Q: What does revTPSS give for Na$_{2}$TaNbO$_{6}$ (Fm$\bar{3}$m)?
A: The calculated smallest direct gap is 1.972 eV.

Q: What does DFT-PBE give for TiO2 (P42/nmc) (on the lattice of HfO2)?
A: The calculated smallest direct gap is 2.131 eV.
In experiments on unstrained TiO2 (anatase, I41/amd), the smallest direct gap is 3.5 eV.

Task: estimate the PBE0 result for YInAl$_{2}$N$_{4}$ (C2/m).
Answer: calculated smallest direct gap 3.852 eV

Q: What does HSE06@PBE give for K$_{2}$MgGeO$_{4}$ (F$\bar{4}$3m)?
A: The calculated smallest direct gap is 4.052 eV.

Q: What does hybrid DFT (HSE06) give for Bi$_{2}$Sb$_{4}$Te$_{9}$ (P$\bar{3}$m1)?
A: The calculated smallest direct gap is 0.474 eV.

Task: estimate the DFT-PBEsol result for NaMg4LaBi4 (P2/m).
Answer: calculated smallest direct gap 0.482 eV

Q: What does LDA+U give for AuAlTi$_{2}$O$_{6}$ (Pmm2) (at 10 gigapascals)?
A: The calculated smallest direct gap is 0.913 eV.

Task: estimate the HSE06@PBE result for ordered Hf$_{0.25}$Zr$_{0.75}$O$_{2}$ (Pmm2) (ε$_{biax}$ = +0.8% in the (100) plane).
Answer: calculated smallest direct gap 6.217 eV

Task: estimate the DFT-PBEsol result for wurtzite SiGe (P63mc) (-3.6% uniaxial strain along [0001]) (remark: doubtful: the gap is so narrow that the bands may be crossed or inverted).
Answer: calculated smallest direct gap 0.034 eV

Task: estimate the r2SCAN0+D4 result for mullite-type Bi$_{2}$Al$_{4}$O$_{9}$ (+2% uniaxial strain parallel to [010]).
Answer: calculated smallest direct gap 5.073 eV

Q: What does PBE0@PBE give for 14H-carborundum (P3m1) (ε$_{biax}$ = -0.8% in the (0001) plane)?
A: The calculated smallest direct gap is 4.594 eV.
When unstrained SiC (3C, F-43m) is measured, the smallest direct gap is 6.0 eV (298 K).

Q: What does PBE0@PBE give for PbSiC$_{2}$ (R3m) (ε$_{biax}$ = -1% in the (0001) plane)?
A: The calculated smallest direct gap is 2.057 eV.

Q: What does DFT (LDA) give for Ga2AlP3 (P3m1)?
A: The calculated smallest direct gap is 1.696 eV.

Q: What does HSE06@PBE give for a 2D sheet of BiSbTe$_{3}$ (uniaxially strained in-plane by +1.5%, normal to a shortest lattice vector, remaining dimensions unchanged)?
A: The calculated smallest direct gap is 1.318 eV.

Q: What does hybrid DFT (HSE06) give for CaSnZr$_{2}$O$_{6}$ (P4/mmm)?
A: The calculated smallest direct gap is 3.762 eV.

Q: What does HSE06@PBE give for monoclinic gallium sesquiselenide?
A: The calculated smallest direct gap is 1.976 eV.
Experimentally, it has a band gap of 1.98 eV (β, 300 K, electrical).

Task: estimate the PBE+D3(BJ) result for beta-tridymite silicon(IV) oxide (P6$_{3}$/mmc) (+1.6% uniaxial strain parallel to [0001]).
Answer: calculated smallest direct gap 5.316 eV
In experiments on unstrained SiO2 (P42/mnm), the optical gap is 8.75 eV (single crystal, 290 K, optical absorption threshold).

Q: What does HSE06@PBE give for InAl$_{2}$N$_{3}$ (Cc) (ε$_{biax}$ = -1.5% in the (001) plane)?
A: The calculated smallest direct gap is 3.410 eV.

Q: What does HSE06@PBE give for ordered In$_{0.5}$Ga$_{0.5}$S (P$\bar{3}$m1) (ε$_{biax}$ = +0.75% in the (0001) plane)?
A: The calculated smallest direct gap is 1.630 eV.

Task: estimate the WC result for HfWO$_{5}$ (Pm).
Answer: calculated smallest direct gap 0.601 eV

Task: estimate the HSE06@PBE result for cubic barium zirconium oxide (+2.4% (110) biaxial strain, out-of-plane dimension fixed).
Answer: calculated smallest direct gap 5.031 eV
Measurements on unstrained BaZrO3 (cubic perovskite, Pm-3m) find a smallest direct gap of 5.3 eV (Gamma-Gamma).

Q: What does HSEsol give for Ba$_{2}$ZrTiO$_{6}$ (P4mm) (ε$_{biax}$ = -3% in the (110) plane)?
A: The calculated smallest direct gap is 4.082 eV.

Task: estimate the GLLB-SC result for Li$_{8}$SiGeO$_{8}$ (Amm2) (+0.8% uniaxial strain parallel to [010]).
Answer: calculated smallest direct gap 7.884 eV

Q: What does WC give for PbCl2-type thorium oxide?
A: The calculated smallest direct gap is 3.420 eV.
Experiment gives ThO2 (fluorite (cubic), Fm-3m) a band gap of 5.4 eV (single crystal, spectroscopic ellipsometry).